Simulation summary

Q: What does HSE06@PBE give for GeSiO4 in Pmmm?
A: The computed band gap is 4.53 eV.

Q: What does DFT (PBE) give for LaPb2TaO6 in C2/m ((001) in-plane biaxial strain of +1.2%)?
A: The mean electron mass is 0.36 electron masses.

Q: What does DFT (PBE) give for Zr3ScN in Pm-3m (P = 1.5 GPa)?
A: The density of states within about 0.2 eV of the Fermi level is 0.890 states/eV per atom.

Task: estimate the rSCAN result for PdNiSi2 in Pmn21.
Answer: density of states within about 0.2 eV of the Fermi level 0.235 states/eV per atom

Task: estimate the DFT-LDA result for Ca2ZrSnO6 in P4/mmm.
Answer: lowest optical phonon at the zone centre (negative if imaginary) -234.3 cm⁻¹ and mean electronic relative permittivity 4.330

Task: estimate the WC result for B3 zirconium carbide.
Answer: computed band gap 0.44 eV

Q: What does DFT (PBEsol) give for ScAlN2 in R-3m (remark: without LO-TO splitting)?
A: The top optical phonon is 680 cm⁻¹.

Task: estimate the MEAM (force field) result for rock-salt titanium nitride in Fm-3m ((111) in-plane biaxial strain of +1.6%).
Answer: energy relative to the unstrained cell 9.022 meV/atom and mean in-plane stress, positive in tension 9.176 GPa

Q: What does PBE+D3(BJ) give for W4S5Se3 in Cm (Cm chemical order, 40% hetero-pairs)?
A: The energy of formation is -0.80 eV per atom.

Task: estimate the MACE-MPA-0 (machine-learned potential) result for HfTi3O8 in P2.
Answer: volume 11.0 Å³ per atom

Task: estimate the DFT (PBE) result for Zn2TiGeO6 in R3 (same cell size and shape as Zn2SnGeO6).
Answer: mean distance to the nearest neighbour 1.950 Å and mean distance from the Ti site to its 6 nearest neighbours 2.017 Å

Q: What does DFT (PBE) give for LuMnSi in Pnma?
A: The net moment is 0.00 μB per atom.

Q: What does DFT (PBE) give for Pb5CdTe6 in C2/m ([010] axis strained uniaxially by +3%)?
A: The energy relative to the unstrained cell is 4.004 meV/atom and the uniaxial stress, positive in tension is 1.236 GPa.

Task: estimate the PW91 result for an atomically thin sheet of NbWTe4 (in-plane uniaxial ε = +1.5%, ⊥ shortest lattice translation).
Answer: density of states within about 0.2 eV of the Fermi level 0.666 states/eV per atom

Task: estimate the revPBE result for hafnium nickel tin half-Heusler.
Answer: volume 19.4 Å³ per atom
When it is measured, the volume is 18.76 Å³/atom (diffraction).

Task: estimate the DFT (PBEsol) result for NaLiMn4S8 in F-43m ((110) in-plane biaxial strain of -1%).
Answer: density 3.491 g/cm³, mean distance to the nearest neighbour 2.326 Å, shortest distance from Na to its first shell of neighbours 2.452 Å, longest distance from Na to its first shell of neighbours 2.470 Å and strain normal to the (110) plane 1.268 %

Task: estimate the DFT-LDA result for Al3As2Sb in I-4m2 ((001) in-plane biaxial strain of +2%).
Answer: energy relative to the unstrained cell 6.029 meV/atom and mean in-plane stress, positive in tension 1.948 GPa

Q: What does DFT (PBEsol) give for δ-niobium nitride?
A: The density of states within about 0.2 eV of the Fermi level is 0.479 states/eV per atom and the mean Fermi velocity is 8.445 10⁵ m/s.

Task: estimate the DFT (PBE) result for SnGe in P63mc.
Answer: bulk modulus 46 GPa

Q: What does revPBE give for Pt2Ge in P63/mmc (same cell size and shape as Co2Ge)?
A: The density of states within about 0.2 eV of the Fermi level is 0.416 states/eV per atom.

Q: What does DFT (PBEsol) give for NbZrO4 in P-4m2 (+2.4% biaxial strain in the (001) plane) (remark: doubtful: the average over energy may be far from the value at the Fermi level itself, and can even change the other way)?
A: The density of states within about 0.2 eV of the Fermi level is 0.634 states/eV per atom.

Task: estimate the r²SCAN+rVV10 result for WMo3S6Te2 in Imm2 (remark: doubtful: it includes the strain energy of another functional's geometry).
Answer: energy of formation -0.82 eV per atom

Task: estimate the WC result for Li2RhGaO4 in P-3m1 (same cell size and shape as Li2RhScO4).
Answer: computed band gap 0.24 eV

Task: estimate the DFT (PBE) result for Ti3SiGe4 in P-43m (same cell size and shape as Sn3SiGe4).
Answer: shear modulus (Hill average) 7.43 GPa, Young's modulus (Hill average) 20.84 GPa, elastic constant C11 45.67 GPa, elastic constant C12 30.96 GPa and elastic constant C44 7.47 GPa